Compound & Space group & Case & observed & Theory & Remark & Result \\
\hline
H$_2$SeCl & P1 & external pressure of 8 GPa & - & rVV10 & - & lowest ω$_{opt}$(Γ) (< 0 if imaginary) 16.40 cm^-1 \\
Al$_2$NP & P3m1 & (0001) plane strained biaxially by +1% & - & r2SCAN & - & cell parameter a 3.516 Å; lattice parameter c 11.33 Å; calculated density 2.708 g/cc; ⟨d$_{NN}$⟩ 2.042 Å; minimum first-shell distance around Al 1.861 Å; distance from aluminum to the furthest atom in its first coordination sphere 2.364 Å \\
Nb$_5$V$_3$Au$_4$ & P1 & - & - & SevenNet-l3i5 (machine-learned potential) & doubtful: it relaxed to a cell whose proportions differ from the given one's by over 8% & speed of sound (shear waves, polycrystal) 1.766 km s⁻¹; Θ$_D$ (elastic) 231.4 K \\
InAlPBi & P-4m2 & - & - & PET-OMAD-S (machine-learned potential) & without LO-TO splitting & highest Γ-point phonon frequency 348 cm^-1 \\
H$_2$SO$_4$ & C2/c & external pressure of 3 GPa & - & rVV10 & - & lowest ω$_{opt}$(Γ) (< 0 if imaginary) 50.59 cm^-1 \\
HP3-SiS$_2$ & - & - & - & HSE06+BSE & - & refractive index at 589 nm including excitonic effects 2.495 \\
BaSc$_2$HfO$_6$ & R3 & - & - & r2SCAN0 & - & calculated electronic band gap 7.3 eV \\
SrMgO$_2$ & P3$_1$21 & - & - & HSE06 & - & lowest ω$_{opt}$(Γ) (< 0 if imaginary) 61.35 cm^-1 \\
AuScTe$_2$ & I-42d & - & - & r2SCAN & - & formation energy from the elements -0.7 eV per atom \\
LaAuZnAl2 & I-4m2 & - & - & HSE06 & - & c$_{33}$ 141.0 GPa; c$_{44}$ 48.50 GPa; Poisson's ratio ν$_H$ in the Hill approximation 0.267; aggregate compressional wave velocity V$_P$ 4.501 km s⁻¹; speed of sound (shear waves, polycrystal) 2.537 km s⁻¹; Θ$_D$ (elastic) 306.2 K \\
CaFeOS & P2$_1$ & - & - & r2SCAN+rVV10 & doubtful: differences from other cells or methods may come from unequal k-meshes, smearings or other settings & largest on-site spin moment 3.148 μ_B \\
ZrTi$_4$VN$_6$ & P3m1 & - & - & HSE06 & - & calculated electronic band gap 0.0 eV \\
ScPt$_2$Cu & I4/mmm & - & - & r2SCAN & - & formation energy from the elements -0.9 eV per atom \\
HgSnSe & Cmme & - & - & rVV10 & - & mean atomic volume 29 A^3/atom \\
AgGaTe2 & R3m & - & AgGaTe2 (I-42d): formation enthalpy -140.2 kJ/mol & MS0 & - & formation energy from the elements -0.2 eV per atom \\
KBaBO$_3$ & C2/m & - & - & SevenNet-0 (machine-learned potential) & - & formation energy from the elements -2.5 eV per atom \\
PbZn$_4$S$_2$Se$_3$ & R3m & - & - & HISS & - & calculated minimum vertical band gap 2.026 eV; harmonic mean of the directional hole effective masses 0.430 m₀ \\
AgCu$_6$In & P-6m2 & - & - & HSE06 & - & N(E) within ~0.2 eV of E$_F$ 0.166 states/eV per atom \\
NaSe & P-1 & - & - & HSE06 & - & calculated minimum vertical band gap 2.048 eV \\
MoTaSnSe$_6$ & P3m1 & - & - & HSE06 & - & N(E) within ~0.2 eV of E$_F$ 0.268 states/eV per atom \\
SrO & P42/mnm & - & SrO (Fm-3m): volume 14.99 Å³/atom (diffraction) & PBEsol & - & mean atomic volume 22 A^3/atom \\
Ga$_3$SeS & P2/m & - & - & PBEsol & - & lowest ω$_{opt}$(Γ) (< 0 if imaginary) 58.77 cm^-1 \\
LaInS$_2$ & P6$_3$/mmc & - & - & HSE06 & - & electron band mass 0.55 m₀ \\
PdPt$_5$Ag$_2$ & Immm & - & - & PET-MAD-S 1.6 (machine-learned potential) & - & speed of sound (shear waves, polycrystal) 1.698 km s⁻¹; Θ$_D$ (elastic) 228.1 K \\
ordered Sr$_{0.5}$Ca$_{0.5}$O & R-3m & - & - & AFQMC & - & cohesive energy 5.332 eV per atom \\
FrLiHgTeSe & C222$_1$ & - & - & r2SCAN & - & calculated electronic band gap 1.1 eV \\
Ga$_3$P$_2$As & C222 & - & - & r2SCAN & without LO-TO splitting & highest Γ-point phonon frequency 372 cm^-1 \\
Ba2CrTaSO5 & I4mm & - & - & WC & not the ground state; doubtful: it includes the strain energy of another functional's geometry & formation energy from the elements -2.6 eV per atom \\
MgGeAs$_2$ & I-42d & external pressure of 3 GPa & - & HSE06 & - & relative volume variation -4.469 % \\
SrIn$_5$ & P6/mmm & - & - & HSE06 & - & N(E) within ~0.2 eV of E$_F$ 0.482 states/eV per atom \\
Ga$_4$AlPN$_3$Sb & Cm & - & - & r2SCAN & doubtful: the cell and its end members may not have kept one structure & excess enthalpy over a mechanical mixture of Imm2 Ga$_4$AlP$_4$Sb and Imm2 Ga$_4$AlN$_4$Sb 95.30 meV/atom \\
Cd3HgZn2Te6 & P3m1 & at 0.5 GPa & - & r2SCAN & - & calculated electronic band gap 0.7 eV \\